First-principles data

We ran TM on tetragonal PtSiGe (P4$_2$/mmc) and found that its calculated E$_{gap}$ is 0.00 eV. We ran HISS on cubic zinc fluoride (Fm$\bar{3}$m) and found that its calculated E$_{gap}$ is 7.13 eV. Experiment gives ZnF2 (P42/mnm) a band gap of 7.0 eV. When hexagonal Hf$_2$Zr$_2$Al$_3$ (P6/mmm) is calculated with HSE06, the calculated E$_{gap}$ is 0.00 eV. We ran SCAN on trigonal SiBi$_4$Te$_7$ (P$\bar{3}$m1) and found that its calculated E$_{gap}$ is 0.53 eV. When tetragonal Pb$_2$AlTaO$_6$ (P4/mmm) (in the unit cell of Pb$_2$FeTaO$_6$) is calculated with r2SCAN, the calculated E$_{gap}$ is 2.18 eV. We ran HSE12s on tetragonal MgSc$_2$Ir (P4/mmm) ((110) in-plane biaxial strain of -0.5%) and found that its calculated E$_{gap}$ is 0.00 eV. We ran RS-DDH on wurtzite indium phosphide (P6$_3$mc) ((10$\bar{1}$0) in-plane biaxial strain of -2.4%, no out-of-plane cell relaxation) and found that its calculated E$_{gap}$ is 1.52 eV. Measurements on InP (P63mc) find a band gap of 1.42 eV (nanostructure, 300 K, photoluminescence). When hexagonal Mn$_4$AgC$_2$As (P$\bar{6}$m2) is calculated with r2SCAN+rVV10, the calculated E$_{gap}$ is 0.00 eV. We ran rMGGAC on Cr2S3Se (P3m1) (+1% biaxial strain in the (0001) plane) (remark: doubtful: the gap is so narrow that the bands may be crossed or inverted) and found that its calculated E$_{gap}$ is 0.03 eV. We ran WC on trigonal Ta$_3$ZrW$_2$C$_3$ (P3m1) and found that its calculated E$_{gap}$ is 0.00 eV. When MgPb3S4 (C2/m) is calculated with HSE06, the calculated E$_{gap}$ is 1.27 eV. We ran PBEsol on orthorhombic In$_2$Ga$_3$As$_5$ (Imm2) ((001) in-plane biaxial strain of +2%) and found that its calculated E$_{gap}$ is 0.00 eV. Experiment gives Ga0.6In0.4As (alloy, F-43m) a band gap of 0.9 eV (polycrystal, direct, n-type, extrapolated to 0 K, optical absorption).